Computed values

We ran GFN1-xTB (tight binding) on skippenite (Bi2Se2Te) ([0001] axis strained uniaxially by +3.6%) and found that its mean atomic volume is 27.8 Å³ per atom. In the lab, unstrained Bi2Se2Te (R-3m) shows a volume of 29.43 Å³/atom (diffraction).
We ran DD-PBE0 on Ca2Al2SiGeO8F2 [C2, No. 5] and found that its calculated energy gap is 8.42 eV.
We ran rev-vdW-DF2 on VSnS2Se2 [Pm, No. 6] ((100) in-plane biaxial strain of +4.5%) and found that its net magnetic moment μ is 0.10 μB/atom.
We ran PET-OMat-S (machine-learned potential) on Sc2CoRh3Sn2 [Fmmm] (+3% uniaxial strain along [100]) and found that its mean atomic volume is 16.6 Å³ per atom.
When CuAlSSe [I212121] (+3% biaxial strain in the (010) plane) is calculated with hybrid DFT (HSE06), the unit-cell edge length a is 5.265 Å, the unit cell dimension b is 5.663 Å, the unit-cell edge length c is 11.08 Å, the density is 4.053 g/cm3, the mean distance to the closest neighbouring atom is 2.335 Å and the distance from copper to the closest atom in its first coordination shell is 2.358 Å.
We ran DFT (PBEsol) on Ag3Cu2NiIn2 [R3m] (at 15 GPa) and found that its mean atomic volume is 14.2 Å³ per atom.
We ran DFT (r2SCAN) on tetragonal SrSnO3 ((001) in-plane biaxial strain of -1.5%) (remark: doubtful) and found that its harmonic average of the effective mass of holes over crystal directions is 2.125 m₀.
When Al3GaGe4Se4 [Pm, No. 6] is calculated with rVV10, the mean atomic volume is 25.4 Å³ per atom.
When orthorhombic AgAlO2 ((001) in-plane biaxial strain of -0.5%) is calculated with DFT (r2SCAN), the mean atomic volume is 12.7 Å³ per atom. In the lab, unstrained AgAlO2 (Pna21) shows a volume of 12.73 Å³/atom (diffraction).
We ran DFT (r2SCAN) on HfZr2S4Se2 [P-3m1, No. 164] and found that its calculated energy gap is 0.86 eV.
We ran MS1 on Sc3Co4Cu [R-3m, No. 166] (remark: doubtful: it includes the strain energy of another functional's geometry) and found that its enthalpy of formation is -0.15 eV per atom.
We ran rVV10 on C10H10Cl4N2Pt [C2/m, No. 12] (P = 1.5 GPa) and found that its calculated minimum direct band gap is 0.843 eV.
When RhCo6Pt [P-6m2, No. 187] is calculated with AM05 (remark: doubtful: it includes the strain energy of another functional's geometry), the enthalpy of formation is -0.01 eV per atom.
When YNi4B [P6/mmm] (+1% biaxial strain in the (0001) plane) is calculated with SCAN, the average DOS within approximately ±0.4 eV of the Fermi level is 0.591 states/eV per atom.
When Ag4HgGe2Te7 [Cc, No. 9] is calculated with GW (G0W0 from r2SCAN), the calculated minimum direct band gap is 0.561 eV.
We ran rigid-ion Morse (force field) on ordered Mg0.25Zn0.75O [Pm, No. 6] ([001] axis strained uniaxially by +1.5%) and found that its mean atomic volume is 11.8 Å³ per atom.
We ran DFT (PBEsol) on Na2AlNiO4 [P2/m] (at 2 GPa) (remark: not the ground state) and found that its net magnetic moment μ is 0.00 μB/atom.
We ran AK13 on Al4B3P3As4 [R3m, No. 160] (uniaxial ε_[0001] = +1.5%, ε⊥ = 0) and found that its calculated minimum direct band gap is 0.882 eV.
When CaTiIrAl [P4/nmm, No. 129] is calculated with PET-OMAD-S (machine-learned potential), the mean atomic volume is 16.9 Å³ per atom.
We ran DFT (LDA) on Cu5Si [P-62m, No. 189] and found that its enthalpy of formation is -0.08 eV per atom.
When chalcopyrite ZnSiAs2 [I-42d] (+3.6% uniaxial strain along [001]) is calculated with DFT (r2SCAN), the mean atomic volume is 21.8 Å³ per atom.
We ran MS-PBEl on LaCoSi2 [Cmcm, No. 63] (at the lattice parameters of LaCoGe2) and found that its calculated energy gap is 0.00 eV.
When Bi2YS4Cl [C2/m, No. 12] (P = 1.5 GPa) is calculated with PET-OMat-S (machine-learned potential), the mean atomic volume is 24.1 Å³ per atom.
When Al3Y3AgCuHg [P-6, No. 174] is calculated with DFT (PBEsol), the enthalpy of formation is -0.52 eV per atom.
When TiN [P-6m2, No. 187] is calculated with DFT (LDA), the net magnetic moment μ is 0.09 μB/atom.
We ran PET-OMAD-S (machine-learned potential) on Y2Pt3PdCd2 [P3m1, No. 156] and found that its enthalpy of formation is -0.82 eV per atom.
When Fe3Au8 [C2/m, No. 12] (FM spin arrangement) is calculated with mBEEF, the spin polarization P close to the Fermi level is -49.56 % and the largest local spin magnetic moment μ_spin is 3.386 μB.
When WRh2Al [P4/mmm, No. 123] ((100) in-plane biaxial strain of -1%) is calculated with hybrid DFT (HSE06), the mean atomic volume is 13.5 Å³ per atom.
When Na2PdI6 [R-3] is calculated with HSE06+D3(BJ), the effective mass of electrons is 1.22 m₀.
When Zn3Hg5Se4Te4 [P3m1, No. 156] (Cm-ordered, unlike-pair fraction 50%) is calculated with hybrid DFT (HSE06) (remark: doubtful: it includes the strain energy of another functional's geometry), the energy relative to the Cm ordering with 58% unlike pairs is -7.383 meV atom⁻¹.
We ran SevenNet-l3i5 (machine-learned potential) on PdAgSb4 [P4/mmm, No. 123] and found that its enthalpy of formation is -0.07 eV per atom.
When Ge2SSe [Pmn21] (+0.8% biaxial strain in the (010) plane) is calculated with r2SCAN+rVV10, the longest S bond length in the first coordination shell is 2.459 Å.